Calculated properties

[r2SCAN] K4Au4SeS7 (space group Imm2): formation energy from the elements = -0.71 eV per atom
[MACE-MPA-0 (machine-learned potential)] BaSrZrMnO6 (space group F-43m) (remark: not the ground state): incompressibility = 141 GPa
[r2SCAN+D3(BJ)] Y4Ag3Zn (space group P4/mmm), (110) face, slab thickness = 12.6 Å: E_vac − E_F = 3.39 eV
[LDA] SrCu2SiS4 (space group I-42m), (100) face, slab thickness = 15.3 Å: electron affinity χ = 3.32 eV
[SCAN0] NbAsO5 (space group P4/n), Sn substituting for Nb, sublattice concentration 1/4 (remark: doubtful): calculated maximum bandgap in the neighbourhood of the Fermi energy = 3.292 eV
[r2SCAN] CoCuAl3 (space group R3m), (11-20) face, slab thickness = 5.5 Å (remark: doubtful): E_vac − E_F = 4.27 eV
[PBEsol+DMFT] WTiO4 (space group P2_12_12), (100) face, slab thickness = 4.6 Å: long-time d-shell moment in the paramagnet (maximum over sites) = 0.041 μB, max. instantaneous d moment = 1.242 μB
[r2SCAN] Lu2Ge2O7 (space group C2/m), neutral Ge monovacancy, calculated in a cell of 33 atoms: total spin magnetic moment of the cell = 4 μB, highest spin magnetic moment among all atomic sites = 0.903 μB
[HSE06] Na3TaS4 (space group I-42m), vanadium substituting for Ta, sublattice concentration 1/5: substitutional energy = 1.05 eV
[r2SCAN+D4] Ga2SeS (space group P2/m): calculated energy gap = 1.61 eV
[PBEsol] Ti5VAlC3 (space group R3m), neutral Al-on-V antisite, 40-atom cell, from the pure elements: energy of formation = -1.94 eV
[rev-vdW-DF2] Ga7Te10 (space group R32) (remark: doubtful: it includes the strain energy of another functional's geometry): formation energy from the elements = -0.30 eV per atom; vs observed: formation enthalpy -958 kJ/mol (relying on a tabulated enthalpy of Ga₂Te₃, at 298 K, by the electromotive force method)
[r2SCAN+SOC] ZrRh3Ge2 (space group P6_3/mmc), (10-10) face, slab thickness = 3.7 Å (remark: doubtful: it includes the strain energy of another functional's geometry): E_surf = 1.87 J/m^2
[r2SCAN+rVV10] NiSn (space group P6/mmm), (10-11) surface, 8.3 Å film: electronic density of states near the Fermi level (within about 0.2 eV) = 0.699 states/eV per atom
[PBEsol] EuIr2 (space group Fd-3m): volume = 17.9 Å³ per atom
[HSE06] In4S5Br, sheet, dopants far apart (remark: doubtful): electron affinity χ = 4.30 eV
[optB88-vdW] LaAg2Sn (space group P63/mmc), (10-10) surface, 12.4 Å film: electronic density of states near the Fermi level (within about 0.2 eV) = 0.612 states/eV per atom
[PBEsol] Ba2Ag3Al4Sn (space group C222), In substituting for Al (site 3 of 3), sublattice concentration 1/12: electronic density of states near the Fermi level (within about 0.4 eV) = 0.539 states/eV per atom
[HSE06] La5CoAu2 (space group Pbam), (010) face, slab thickness = 18.6 Å: electronic density of states near the Fermi level (within about 0.2 eV) = 0.792 states/eV per atom
[HISS] stannite Cu2CdGeSe4 (space group I-42m) (remark: doubtful): calculated maximum bandgap in the neighbourhood of the Fermi energy = 1.467 eV; vs observed: band gap 1.2 eV (α, stannite type)
[r2SCAN] hexagonal Cr2N, In substituting for Cr, sublattice concentration 1/18: unit-cell parameter a = 4.745 Å, c-axis length = 4.496 Å, ⟨d_NN⟩ (dopant site, 3-fold coordination) = 2.228 Å, relative change in volume per atom = 3.208 %
[r2SCAN] Bi6Cu2SiGeSe14 (space group P3): calculated density = 6.730 g cm⁻³, mean nearest-neighbour distance = 2.464 Å, unit-cell parameter a = 10.91 Å, c-axis length = 6.190 Å, mean interatomic distance between silicon and its 4 nearest neighbouring atoms = 2.287 Å, mean interatomic distance between germanium and its 4 nearest neighbouring atoms = 2.367 Å
[LDA] In2GaP2Sb (space group Imm2), Ge substituting for Ga, sublattice concentration 1/5 (remark: doubtful: it includes the strain energy of another functional's geometry): substitutional energy = 1.27 eV
[LDA] PdCo2AuIn6 (space group Pm) (remark: doubtful: it includes the strain energy of another functional's geometry): formation energy from the elements = -0.18 eV per atom
[HSE06] Sr2Cu2ZnO2Se2 (space group I4/mmm), (100) face, slab thickness = 6.0 Å: electron affinity χ = 2.86 eV
[r2SCAN] SrCuCrAs2 (space group I-4m2), (100) surface, 6.0 Å film: E_surf = 1.08 J/m^2
[HSE06] RbBe4As3 (space group P4/mmm): calculated maximum bandgap in the neighbourhood of the Fermi energy = 1.048 eV, calculated E_LUMO − E_HOMO = 1.048 eV
[r2SCAN+D3(BJ)] NbSe2Cl2 (space group P-1) (remark: doubtful): electron effective mass m* = 1.21 m0
[r2SCAN] TiNbCN (space group P-6m2), neutral Nb monovacancy (next to 4 C and 1 N), calculated in a cell of 36 atoms: average outward displacement of the defect's nearest neighbors = 0.049 Å, maximum change in position of a host atom = 0.098 Å
[r2SCAN] Fr2KCdF6 (space group I4/m): unit-cell parameter a = 6.626 Å, c-axis length = 9.370 Å
[HSE06] RuNbO4 (space group I4_1md), (110) face, slab thickness = 4.8 Å: electron affinity χ = 5.69 eV
[PET-OMAD-S (machine-learned potential)] Ba2CN2I2 (space group C2/m), (010) surface, 4.7 Å film: E_surf = 0.22 J/m^2